Calculated properties

cubic calcium fluoride, -1.5% uniaxial strain along [111] by HSE12s -> computed smallest direct gap 10.23 eV; vs measured: unstrained CaF2 (Fm-3m): smallest direct gap = 12.1 eV (far-UV reflectance)
monoclinic B4NP2As in Cm by HSE -> computed smallest direct gap 1.652 eV, direction-averaged hole mass m_h (harmonic mean) 0.272 m₀
rhombohedral Mg2GaBiO6 in R3, -3% biaxial strain in the (10-10) plane by QSGW -> computed smallest direct gap 4.225 eV
orthorhombic Ba2WO5 in Pnma, +2% uniaxial strain along [001] by LDA -> computed smallest direct gap 2.806 eV; vs measured: unstrained Ba2WO5 (Pnma): band gap = 3.9 eV (powder, UV-vis diffuse reflectance)
Bi4As2Se3 in P-3m1, -3% uniaxial strain along [1-100] by B3LYP -> computed smallest direct gap 1.189 eV
tetragonal KSbTe2 in P4mm by GGA-PBEsol -> computed smallest direct gap 0.265 eV
SiGe in P21, -3% uniaxial strain along [100], other dimensions held by GGA-PBEsol -> computed smallest direct gap 0.685 eV
montroydite (HgO) in Pnma, -1% biaxial strain in the (001) plane by PBEsol+D3(BJ) (remark: doubtful: it relaxed to a cell whose proportions differ from the given one's by over 8%) -> computed smallest direct gap 0.526 eV
rhombohedral AcGaF6 in R-3m, at 12 GPa by GGA-PBEsol -> computed smallest direct gap 6.621 eV
r-boron nitride, +1% uniaxial strain along [11-20] by LDA -> computed smallest direct gap 4.559 eV; vs measured: BN (hexagonal (h-BN), P63/mmc): smallest direct gap = 6.4 eV (film, 300 K, photocurrent spectroscopy)
orthorhombic Mg2ZrO4 in Pbam by LDA -> computed smallest direct gap 3.702 eV
zinc-blende cadmium selenide, -2.4% uniaxial strain along [111], other dimensions held by GLLB-SC -> computed smallest direct gap 1.351 eV; vs measured: unstrained CdSe (zincblende, F-43m): band gap = 1.7 eV (300 K)
Bi2OS2 in Ibam, +1.5% shear strain between [100] and [001] by rev-vdW-DF2 -> computed smallest direct gap 1.502 eV; vs measured: unstrained Bi2OS2 (tetragonal layered, CeOBiS2 type, P4/nmm): band gap = 0.99 eV (powder, diffuse reflectance)
2H-tungsten diselenide in P6_3/mmc, +2.25% biaxial strain in the (0001) plane by mBEEF -> computed smallest direct gap 1.283 eV; vs measured: unstrained WSe2 (P63/mmc): smallest direct gap = 1.62 eV (spectroscopic ellipsometry)
trigonal SrZn2F6 in P-31m by DD-RSH-CAM -> computed smallest direct gap 11.93 eV
tetragonal calcium magnesium silicide in P4/nmm by HSE -> computed smallest direct gap 0.469 eV; vs measured: CaMgSi (Pnma): band gap = 0.26 eV (photoemission)
tetragonal cadmium germanium phosphide in I-42d, on the lattice of CdGeAs2 by HISS+SOC -> computed smallest direct gap 1.220 eV; vs measured: unstrained CdGeP2 (I-42d): band gap = 1.72 eV
trigonal RbAg3Te2 in P-3m1, +0.8% biaxial strain in the (0001) plane by LDA (remark: doubtful: it relaxed to a cell whose proportions differ from the given one's by over 8%) -> computed smallest direct gap 1.781 eV
Mg3CdS4 in P-43m, -2.25% uniaxial strain along [001], other dimensions held by HSE -> computed smallest direct gap 3.814 eV
AgTlGeF6 in P312 by HSE -> computed smallest direct gap 5.129 eV
LiAgO2 in Pmna by GGA-PBEsol -> computed smallest direct gap 0.985 eV
NaGaIn2Cl6 in R-3 by GW (G0W0 from HSE06) -> computed smallest direct gap 5.703 eV
α-quartz silica in P3_221, +0.5% uniaxial strain along [0001] by HSE -> computed smallest direct gap 8.096 eV; vs measured: unstrained SiO2 (P42/mnm): optical gap = 8.75 eV (single crystal, 290 K, optical absorption threshold)
trigonal ScGaWO6 in P-31c, on the lattice of ScInWO6 by DD-RSH-CAM -> computed smallest direct gap 4.774 eV